Computed values

We ran r2SCAN meta-GGA on Na4U3OsN8 [R-3m] and found that its cell volume per atom is 14 Å^3/atom.
When Hf4CoPdP2 [Pm] is calculated with r2SCAN meta-GGA, the cell volume per atom is 17 Å^3/atom.
We ran r2SCAN meta-GGA on LiAuPo [F-43m] and found that its cell volume per atom is 24 Å^3/atom.
We ran r2SCAN meta-GGA on Zr2VGe2 [P4/mbm] and found that its cell volume per atom is 18 Å^3/atom.
When CsAgPS3 [C2/m] is calculated with r²SCAN+rVV10, the cell volume per atom is 27 Å^3/atom.
When TiMo5 [Cmmm] is calculated with r2SCAN meta-GGA, the cell volume per atom is 16 Å^3/atom.
We ran r2SCAN meta-GGA on SrPdGe3 [I4mm] and found that its cell volume per atom is 21 Å^3/atom.
We ran r2SCAN meta-GGA on La2AgO2 [I4/mmm] and found that its cell volume per atom is 22 Å^3/atom.
We ran r2SCAN meta-GGA on AgTi4S8 [C2/m] and found that its cell volume per atom is 20 Å^3/atom.
When Pd8BiAs2 [P-1] is calculated with r2SCAN meta-GGA, the cell volume per atom is 16 Å^3/atom.
When Zr4RhAl [I422] is calculated with r2SCAN meta-GGA, the cell volume per atom is 20 Å^3/atom.
When Na2TlNbS4 [Fmm2] is calculated with r²SCAN+rVV10, the cell volume per atom is 24 Å^3/atom.
When Ti2Mo4In3C3 [C2/c] is calculated with r2SCAN meta-GGA, the cell volume per atom is 15 Å^3/atom.
When RbCu2H3 [Cmcm] is calculated with r2SCAN meta-GGA, the cell volume per atom is 16 Å^3/atom.
We ran r2SCAN meta-GGA on RbLu(SeO3)2 [P63mc] and found that its cell volume per atom is 18 Å^3/atom.
When Cs3SmU2S6 [C2/m] is calculated with r²SCAN+rVV10, the cell volume per atom is 30 Å^3/atom.
When ordered CaMg0.5Zn0.5 [P4/mmm] is calculated with r2SCAN meta-GGA, the cell volume per atom is 28 Å^3/atom.
We ran r2SCAN meta-GGA on Hf4C3S [R-3m] and found that its cell volume per atom is 14 Å^3/atom.
We ran r2SCAN meta-GGA on NbCo [R-3m] and found that its cell volume per atom is 14 Å^3/atom.
We ran r2SCAN meta-GGA on ordered MgSiAs0.5P1.5 [C2] and found that its cell volume per atom is 21 Å^3/atom.
We ran r2SCAN meta-GGA on Sc3Pd2AuIn3 [P-62m] and found that its cell volume per atom is 20 Å^3/atom.
When ordered NaInTe1.5Se0.5 [C2] is calculated with r²SCAN+rVV10, the cell volume per atom is 35 Å^3/atom.
We ran r2SCAN meta-GGA on Dy5Ir4Si10 [P4/mbm] and found that its cell volume per atom is 18 Å^3/atom.
When Ho3Co2Ge3 [Cmcm] is calculated with r2SCAN meta-GGA, the cell volume per atom is 19 Å^3/atom.
We ran r²SCAN+rVV10 on copper antimony diselenide [Cm] and found that its cell volume per atom is 26 Å^3/atom.
When niobium oxynitride [C2/m] is calculated with r2SCAN meta-GGA, the cell volume per atom is 13 Å^3/atom. As measured, NbON (P21/c) has a volume of 10.65 Å³/atom (diffraction).
We ran r2SCAN meta-GGA on Ce2PuN4 [Pbam] and found that its cell volume per atom is 15 Å^3/atom.
We ran r²SCAN+rVV10 on C8H20ClLiO8 [C2/c] and found that its cell volume per atom is 8 Å^3/atom.
We ran r2SCAN meta-GGA on Sr2Au3Bi [Fmmm] and found that its cell volume per atom is 28 Å^3/atom.
When Sr3GaAs3 [Pnma] is calculated with r²SCAN+rVV10, the cell volume per atom is 28 Å^3/atom. Experiment gives it a volume of 28.54 Å³/atom (200 K, diffraction).
When Ce2YTiN5 [Cmc21] is calculated with r2SCAN meta-GGA, the cell volume per atom is 15 Å^3/atom.
We ran r²SCAN+U on K3PuV2O8 [C2/m] and found that its cell volume per atom is 17 Å^3/atom.